ordered InP0.5Sb0.5 (R3m) / PET-MAD-S 1.6 (machine-learned potential) / bulk modulus: 51 GPa
BaSi (Cmcm), (001) face, 22.5 Å film / rSCAN / work function: 2.5 eV
TiRu2Al (P4/mmm), (110) face, 8.5 Å film / r2SCAN meta-GGA / work function: 4.6 eV
Al8As3PBi4 (R3m) / DFT (PBE) / energy of mixing from Al2AsBi and Al2PBi in the R3m structure: 1.093 meV/atom
RuRhAl2 (P4/mmm), gold substitutional on rhodium (Au_Rh), 25% Au / rSCAN / density of states within about 0.4 eV of the Fermi level: 0.196 states/eV per atom
monoclinic Ag2CO3, neutral silver vacancy (V_Ag), 36-atom cell, from the pure elements / r2SCAN meta-GGA (remark: doubtful: it includes the strain energy of another functional's geometry) / defect formation energy: 0.4 eV
Al3NPSb (Cm), (010) face, 3.6 Å film / r2SCAN meta-GGA / theoretical band gap: 2.1 eV
LiPS3 (C2/m), (110) face, 22.5 Å film / PBE0@PBE / electron affinity: 3.7 eV
K2ZrWO6 (P4/mmm), aluminum substitutional on zirconium (Al_Zr), 1 in 4 / DFT (PBE) / density of states within about 0.4 eV of the Fermi level: 0.123 states/eV per atom
Pd5CdAs (P4/mmm), neutral antisite palladium on the cadmium sublattice (Pd_Cd), 28-atom cell / r2SCAN meta-GGA / density of states within about 0.4 eV of the Fermi level: 0.447 states/eV per atom
As2SSeBrCl (Pm) / PBE+D3(BJ) / volume: 24 Å³/atom
Fe7CoNi6 (P4/mmm), Cu substituting for Ni (site 2 of 3), 16.7% Cu / r2SCAN meta-GGA / density of states within about 0.4 eV of the Fermi level: 0.628 states/eV per atom / spin polarisation near the Fermi level: -58.69 % / net spin moment of the cell: 24.78 μB / largest spin moment on one atom: 2.886 μB
Ge3C (P3m1) / PET-OMat-S (machine-learned potential) / lowest optical phonon at the zone centre (negative if imaginary): 56.02 cm⁻¹
ordered W0.5Mo0.5Te1.5S0.5, sheet / HSE06 hybrid DFT (remark: doubtful: this k-mesh is coarse for a metal) / work function: 5.1 eV
rhombohedral LaAlO3 (R-3c) / PBE0 / theoretical band gap: 6.3 eV; vs measured: band gap 5.6 eV (perovskite)
NaSn2 (Fmmm), (100) face, 7.0 Å film / DFT (PBEsol) (remark: doubtful) / density of states within about 0.2 eV of the Fermi level: 0.490 states/eV per atom
CuPt-ordered Ga0.5Al0.5As, (11-20) face, 4.1 Å film / MS2 / electron affinity: 3.7 eV
TiTaSi2 (R-3m), neutral titanium self-interstitial (Ti_i), 28-atom cell, from the pure elements / LAK (remark: doubtful: it includes the strain energy of another functional's geometry) / defect formation energy: 0.9 eV
CoCrS2Br2, neutral cobalt vacancy (V_Co) in a sheet, 36-atom cell, from the pure elements / DFT (PBE) / defect formation energy: 1.8 eV
β-Cu2HgI4 (I-42m), (101) surface, 10.8 Å film / r2SCAN meta-GGA / theoretical band gap: 1.2 eV; vs measured: Cu2HgI4 (I-42m): band gap 1.96 eV (film, optical measurement)
Ag (R-3m), (0001) face, 7.0 Å film / PET-OMAD-S (machine-learned potential) / surface energy: 1.0 J/m2; vs measured: Ag (Fm-3m): mean surface energy 1.14 J/m² (crystal-vapour)
Pt2Mo-type VNi2 (Immm), (001) surface, 7.5 Å film / DFT (PBEsol) / density of states within about 0.2 eV of the Fermi level: 1.415 states/eV per atom
WNi (P4/mmm), (110) face, 11.3 Å film / DFT (PBEsol) / work function: 4.5 eV
CdSn2Te3 (P-3m1), (10-10) face, 3.9 Å film / DFT (PBE) / surface energy: 0.3 J/m2